Calculated properties

Within PBE, a two-dimensional (2D) nanosheet of Hf$_2$TaS$_2$Se$_4$ (-0.75% in-plane biaxial strain) is found to have a DOS within ~0.2 eV of E$_F$ of 0.300 states/eV per atom.
Within PBEsol, Au6SnGe (Pmm2) is found to have a mean atomic volume of 17.9 Å3/atom.
ordered W$_{0.375}$Mo$_{0.625}$N (Cm) ([001] axis strained uniaxially by +1%) was studied in PBE, where its DOS within ~0.4 eV of E$_F$ equals 0.407 states/eV per atom, its elastic strain energy equals 1.410 meV per atom and its tension-positive uniaxial stress equals 5.546 GPa.
PdPtGeSi (P4mm) was studied in SevenNet-l3i5 (machine-learned potential) (remark: doubtful: it relaxed to a cell whose proportions differ from the given one's by over 8%), where its mean atomic volume equals 15.6 Å3/atom.
Within SevenNet-l3i5 (machine-learned potential), ZrNb2N3 (C2/m) is found to have a mean atomic volume of 11.4 Å3/atom.
Measurements on CoSi2 (Fm-3m) find a volume of 12.87 Å³/atom (diffraction). Within PBEsol, CaF2-type cobalt disilicide is found to have a mean atomic volume of 12.6 Å3/atom.
Within PBE, PbHgSTe (P3m1) is found to have a mean atomic volume of 35.9 Å3/atom.
EuCdSTe (R3m) was studied in PBE (remark: without LO-TO splitting), where its highest optical phonon frequency at Γ equals 170 1/cm.
CdCuS$_2$ (R3m) was studied in PW91, where its DOS within ~0.2 eV of E$_F$ equals 0.597 states/eV per atom and its mean Fermi velocity ⟨v$_F$⟩ equals 3.641 10⁵ m/s.
Within PBEsol, MnFePdNi$_5$ (P4/mmm) (biaxial ε$_∥$ = +1.6%, (100) plane) is found to have a DOS within ~0.2 eV of E$_F$ of 0.707 states/eV per atom, a spin polarization around the Fermi energy of -40.66 %, a largest single-site spin moment (m$_{max}$) of 3.476 μ_B, an elastic strain energy of 4.801 meV per atom and an average of the two in-plane principal stresses (tension taken as positive) of 4.052 GPa.
Within PBE, AuSn$_8$Sb (C222) (biaxial ε$_∥$ = -0.75%, (001) plane) is found to have a mean atomic volume of 28.1 Å3/atom.
Sc2GaAlO6 (R3) was studied in PBEsol, where its mean atomic volume equals 10.2 Å3/atom.
Within rSCAN, cubic titanium carbide is found to have a calculated VBM–CBM gap of 0.00 eV.
Within PET-MAD-S 1.6 (machine-learned potential), ZrO2 (P42/nmc) (+3% biaxial strain in the (001) plane) is found to have an elastic strain energy of 33.76 meV per atom and an average of the two in-plane principal stresses (tension taken as positive) of 15.27 GPa.
Within rev-vdW-DF2, Zr3Ti2N5 (C2/m) (-3% biaxial strain in the (100) plane) is found to have a DOS within ~0.2 eV of E$_F$ of 0.378 states/eV per atom.
ScPtSb (F-43m) (same cell size and shape as YPtSb) was studied in r2SCAN, where its lowest zone-centre optic mode frequency (negative when imaginary) equals 116.9 1/cm.
Within MACE-MPA-0+D3(BJ) (machine-learned potential), layered lithium cobalt oxide (R-3m) is found to have a C$_{44}$ of 44.54 GPa.
Within PBE+D3(BJ), PbSiI6 (C2) is found to have a mean atomic volume of 39.2 Å3/atom.
Within PBEsol+D3(BJ), a two-dimensional (2D) nanosheet of indium monoselenide is found to have a conduction band minimum below the vacuum level of 4.20 eV.
Within r2SCAN, rock-salt VN (Fm-3m) (on the lattice of TiN) is found to have a DOS within ~0.2 eV of E$_F$ of 0.987 states/eV per atom, a mean Fermi velocity ⟨v$_F$⟩ of 2.888 10⁵ m/s, a spin polarization around the Fermi energy of 70.93 % and a largest single-site spin moment (m$_{max}$) of 1.457 μ_B.
Experimentally, SiO2 (P3221) has a band gap of 9.0 eV (quartz, approximate). Within PBEsol+D3(BJ), low quartz (silica) is found to have a calculated VBM–CBM gap of 5.81 eV.
AlB$_5$P$_6$ (Amm2) was studied in LDA, where its calculated direct band gap equals 0.798 eV.
Within HSE06, ordered Ge$_{0.75}$Si$_{0.25}$ (R3m) is found to have a calculated direct band gap of 1.169 eV.
Within PBEsol, RuAsP (Pmn2$_1$) is found to have a modulus of rigidity (Hill average) of 128.8 GPa, a VRH Young's modulus of 314.3 GPa, a ν$_H$ of 0.220, a longitudinal wave velocity of the polycrystalline aggregate of 6.946 km/s and a transverse elastic wave velocity in the polycrystal of 4.163 km/s.